{"compound": "F3 Li7 Mn2 O6", "space_group": "R-3", "method": "r²SCAN+U", "remark": "the magnetic order is undecided", "magnetic moment per atom [μB per atom]": 0.3}
{"compound": "I1 Sb1 Te1", "space_group": "Pnma", "method": "r²SCAN+rVV10 with independent particles and HSE06's gap, at long wavelengths", "IPA birefringence Δn(0) in the static limit": 0.442, "static refractive index in the independent-particle approximation": 3.47}
{"compound": "F9 Ga1 Sc2", "space_group": "P-3m1", "method": "r²SCAN", "magnetic moment per atom [μB per atom]": 0.0}
{"compound": "Cs1 O3 Pa1", "space_group": "Pm-3m", "method": "r²SCAN", "calculated direct band gap [eV]": 3.32}
{"compound": "C1 Hf4 N2 S2", "space_group": "P-3m1", "system": "wavelength: 633, thickness: 10", "method": "PBEsol, from the optical spectrum", "Drude plasma energy ħω_p [eV]": 4.07}
{"compound": "cubic double perovskite Ba2YNbO6", "observed": "volume = 14.99 Å³/atom (diffraction)", "method": "r²SCAN+rVV10", "cell volume per atom [Å^3/atom]": 15}
{"compound": "SrY2Se4", "space_group": "P2/m", "method": "HSE06", "calculated direct band gap [eV]": 2.05}
{"compound": "Ge1 Li4 Ru1", "space_group": "Immm", "method": "r²SCAN", "calculated energy gap [eV]": 0.0}
{"compound": "Ru2 Si2 Y1", "space_group": "I4/mmm", "method": "r²SCAN", "magnetic moment per atom [μB per atom]": 0.0}
{"compound": "Ni3 P10 Si7", "space_group": "C2", "method": "r²SCAN", "E_form [eV/atom]": -0.3}
{"compound": "Bi2 La1 Te1", "space_group": "Cmcm", "method": "r²SCAN+rVV10", "magnetic moment per atom [μB per atom]": 0.0}
{"compound": "Ba3 Pb1 S4", "space_group": "Pm-3m", "method": "HSE06", "calculated energy gap [eV]": 2.3}